First-principles data

## delafossite copper(I) gallium oxide, Al-for-Ga substitution (Al_Ga), 14.3% Al doping
HSE06 results
calculated largest energy gap near the Fermi level: 2.593 eV
calculated HOMO-LUMO energy gap ΔE_HL: 2.593 eV
expt.: undoped CuGaO2 (R-3m): band gap 2.55 eV (powder, optical absorption)

## palladium(II) oxide chloride (Pd2OCl2) (I4_1/amd), neutral Pd-site vacancy (V_Pd), 30-atom simulation cell
HSE06 results
calculated largest energy gap near the Fermi level: 0.810 eV
calculated HOMO-LUMO energy gap ΔE_HL: 0.478 eV
total spin moment per cell: 2 Bohr magnetons
maximum spin magnetic moment on a single atom: 0.501 Bohr magnetons

## Ag2GeS3 (Cm), Be-for-Ge substitution (Be_Ge), 1 out of 6
HSE06 results
calculated largest energy gap near the Fermi level: 1.155 eV
maximum spin magnetic moment on a single atom: 0.245 Bohr magnetons
expt.: undoped Ag2GeS3 (Cmc21): band gap 1.98 eV (optical absorption edge)

## Cr2CoGaO6 (R3)
HSE03 results
calculated largest energy gap near the Fermi level: 3.064 eV
calculated HOMO-LUMO energy gap ΔE_HL: 3.064 eV
maximum spin magnetic moment on a single atom: 2.883 Bohr magnetons

## Ga4SeS3 (C2/m), Pb substituting for Ga (site 4 of 4), 1 in 24
r2SCAN+D3(BJ) results
calculated largest energy gap near the Fermi level: 0.639 eV
calculated HOMO-LUMO energy gap ΔE_HL: 0.440 eV

## magnesium metagermanate ilmenite, Zn-for-Ge substitution (Zn_Ge), 1 out of 8
HSE06 results
calculated largest energy gap near the Fermi level: 4.268 eV
calculated HOMO-LUMO energy gap ΔE_HL: 1.386 eV
total spin moment per cell: 2 Bohr magnetons
maximum spin magnetic moment on a single atom: 0.256 Bohr magnetons
expt.: undoped MgGeO3 (Pbca): optical gap 5.68 eV (polycrystal, 295 K, diffuse reflectance)

## Ba2LaTaO6 (R-3), Sc substituting for La, 1 in 4
HSE06 results
calculated largest energy gap near the Fermi level: 4.769 eV
calculated HOMO-LUMO energy gap ΔE_HL: 4.769 eV

## In3GaS4 (Pm), Se-for-S substitution (Se_S) (site 4 of 4), 1 out of 16
HSE06 results
calculated largest energy gap near the Fermi level: 2.644 eV
calculated HOMO-LUMO energy gap ΔE_HL: 2.644 eV

## Bi2Se3O10 (C2/c), Pb-for-Bi substitution (Pb_Bi), 1 out of 4
B3PW91 results
calculated largest energy gap near the Fermi level: 3.555 eV
calculated HOMO-LUMO energy gap ΔE_HL: 1.787 eV
total spin moment per cell: 1 Bohr magnetons
maximum spin magnetic moment on a single atom: 0.305 Bohr magnetons

## Mg5MnS6 (C2/m)
HSE06 results
calculated largest energy gap near the Fermi level: 3.045 eV
calculated HOMO-LUMO energy gap ΔE_HL: 3.045 eV
maximum spin magnetic moment on a single atom: 4.576 Bohr magnetons

## Zn6SeTe5 (Pmm2), Al-for-Zn substitution (Al_Zn) (site 1 of 4), 1 out of 12
HSE06 results
calculated largest energy gap near the Fermi level: 1.608 eV
calculated HOMO-LUMO energy gap ΔE_HL: 0.000 eV

## MgAc2O4 (I4/mmm), neutral Ac-site vacancy (V_Ac), 35-atom simulation cell
HSE06 results
calculated largest energy gap near the Fermi level: 3.944 eV
calculated HOMO-LUMO energy gap ΔE_HL: 0.000 eV
total spin moment per cell: 3 Bohr magnetons
maximum spin magnetic moment on a single atom: 0.462 Bohr magnetons

## Ca3MnNiO6 (R-3c)
HSE06 results
remark: not the ground state
calculated largest energy gap near the Fermi level: 4.134 eV
calculated HOMO-LUMO energy gap ΔE_HL: 4.134 eV
maximum spin magnetic moment on a single atom: 2.717 Bohr magnetons
expt.: ordered moment 2.2 μB (for Mn, neutron powder diffraction)

## copper(II) titanate (CuTiO3) (P-1)
HSE06 results
calculated largest energy gap near the Fermi level: 3.454 eV
calculated HOMO-LUMO energy gap ΔE_HL: 3.454 eV
maximum spin magnetic moment on a single atom: 0.757 Bohr magnetons

## In4Al3As4Sb3 (Imm2)
M05 results
calculated largest energy gap near the Fermi level: 1.404 eV
calculated HOMO-LUMO energy gap ΔE_HL: 1.404 eV

## Zn3Al2Se6 (R3)
HISS results
calculated largest energy gap near the Fermi level: 3.303 eV
calculated HOMO-LUMO energy gap ΔE_HL: 3.303 eV